Q: What does HISS give for Ga₃InAs₄ (space group Pmm2) (+1% isotropic strain within the (010) plane)?
A: The lowest optical-branch frequency at the BZ center (negative for an imaginary mode) is 66.23 1/cm.

Q: What does r²SCAN give for Zn₂MgSe₃ (space group Imm2)?
A: The volume per atom is 24 A^3/atom.

Task: estimate the r²SCAN result for Pb₂Cr (space group I4/mmm) (remark: not the ground state).
Answer: density 9.793 g/cm³, mean distance to the closest neighbouring atom 3.042 angstrom, unit cell dimension a 3.402 angstrom, c 13.66 angstrom and mean Pb-site bond distance (CN = 10) 3.343 angstrom

Task: estimate the r2SCAN+D3(BJ)-ATM result for ZnAgAsSe₄ (space group I4̄) (remark: doubtful).
Answer: orientationally averaged electronic relative permittivity εr,∞ 9.541 and zero-frequency electronic refractive index (directional average) 3.089

Q: What does GGA-PBEsol give for Li₄HF₃ (space group Pm3̄m)?
A: The average electron effective mass is 1.25 m₀.

Q: What does GGA-PBEsol give for Co₂RuFeZr₂Sc₂ (space group I4mm) (+2.4% isotropic strain within the (001) plane)?
A: The density of states within about 0.2 eV of the Fermi energy is 0.425 states/eV per atom, the energy relative to the unstrained structure is 17.76 meV atom⁻¹ and the avg. in-plane stress (+ = tension) is 7.469 GPa.

Task: estimate the GGA-PBEsol result for LaAgSb2 (space group P4/nmm).
Answer: lowest optical-branch frequency at the BZ center (negative for an imaginary mode) 53.96 1/cm

Task: estimate the r²SCAN result for PbZnCu₂S₄ (space group I4̄2m).
Answer: formation energy from the elements -0.5 eV atom⁻¹

Task: estimate the r²SCAN result for Cd4BeTe5 (space group R3m) (+1% uniaxial strain along [0001]).
Answer: computed energy gap 1.3 eV

Q: What does GGA-PBEsol give for Pt2Ni2CuRu3 (space group Fmmm)?
A: The density of states within about 0.2 eV of the Fermi energy is 1.534 states/eV per atom.

Task: estimate the r2SCAN+D3(BJ) result for La₄Se₃OAt₄ (space group Cm).
Answer: mean O-site bond distance (CN = 4) 2.700 angstrom

Q: What does WC give for MoNb (space group C2/m)?
A: The density of states within about 0.2 eV of the Fermi energy is 0.661 states/eV per atom.

Task: estimate the r2SCAN+D3(BJ)-ATM result for Cd₂SiTe₄ (space group I4̄2m) (remark: without LO-TO splitting).
Answer: top zone-centre optical mode 363 1/cm

Task: estimate the HSE result for Fe₃MoSi₂ (space group P4/mmm) (remark: without LO-TO splitting).
Answer: top zone-centre optical mode 483 1/cm

Q: What does r2SCANh give for Al₂GaNP₂ (space group P3m1) (+0.5% isotropic strain within the (0001) plane)?
A: The computed min. direct gap is 1.039 eV.

Task: estimate the OFR2 result for Ag₄BaAs₂ (space group R3̄m).
Answer: volume per atom 21 A^3/atom

As measured, In2Si2O7 (C2/m) has a highest zone-centre phonon of 1175 cm⁻¹ (infrared spectroscopy).
Q: What does MACE-MPA-0 (machine-learned potential) give for indium pyrosilicate (space group Fd3̄m) (remark: without LO-TO splitting)?
A: The top zone-centre optical mode is 794 1/cm.

Task: estimate the AM05 result for Zn₃HgSe₂Te₂ (space group Pm).
Answer: volume per atom 28 A^3/atom

Task: estimate the r2SCAN+SOC result for SrPt2ZnCd (space group I-4m2).
Answer: density of states within about 0.2 eV of the Fermi energy 0.382 states/eV per atom

Q: What does GGA-PBEsol give for Sr₂Si₂As₃P (space group C2)?
A: The volume per atom is 24 A^3/atom.

Task: estimate the PET-MAD-S 1.6 (machine-learned potential) result for Al₂TiHf (space group P4/mmm) (under +3% shear between [001] and [110]).
Answer: lowest optical-branch frequency at the BZ center (negative for an imaginary mode) 201.8 1/cm

Task: estimate the r²SCAN result for reidite (ZrSiO4) (space group I41/a) (+2.4% biaxial strain in the (001) plane, other dimensions held).
Answer: energy relative to the unstrained structure 21.63 meV atom⁻¹ and avg. in-plane stress (+ = tension) 13.87 GPa

Q: What does DSH give for SrBiAsO6 (space group P312) (+2.4% biaxial strain in the (0001) plane, other dimensions held)?
A: The computed min. direct gap is 4.364 eV.

Q: What does HSE give for half-Heusler NiLuSb (space group F4̄3m) (external pressure of 4 GPa)?
A: The computed energy gap is 0.4 eV.